monoclinic KClO3 [P21/m] by DD-r2SCANH -> theoretical electronic band gap 10.4 eV [observed: band gap 8.0 eV (reflection and photoemission yield spectra)]
NaInSe2 [R-3m], start: r²SCAN by GW (G0W0@r2SCAN) -> theoretical electronic band gap 2.3 eV
sodium trivanadate [C2/c] by r2SCAN+U -> theoretical electronic band gap 2.0 eV
betaII-lithium zinc silicate by evGW0 -> theoretical electronic band gap 7.3 eV
Tl4Ba3O5 [R3m] by DD-r2SCANH with spin-orbit coupling -> theoretical electronic band gap 2.1 eV
Li2MnSeS [I212121] by HSE06 -> theoretical electronic band gap 3.8 eV
CsPbBi [C222_1] by HSE06 -> theoretical electronic band gap 1.3 eV
KAuTe2 [P4/mbm] by DD-r2SCANH with spin-orbit coupling -> theoretical electronic band gap 1.1 eV
AcBiFe2O6 [Cm] by r2SCAN+rVV10 -> theoretical electronic band gap 1.6 eV
lithium calcium aluminum fluoride [P312] by an optimally tuned hybrid -> theoretical electronic band gap 14.0 eV [observed: LiCaAlF6 (P-31c): optical gap 10.7 eV (optical absorption edge)]
Cu2HgBr4 [I-42m] by r2SCAN+rVV10 -> theoretical electronic band gap 0.3 eV
melilite-type Y2Be2SiO7 by r2SCAN -> theoretical electronic band gap 5.9 eV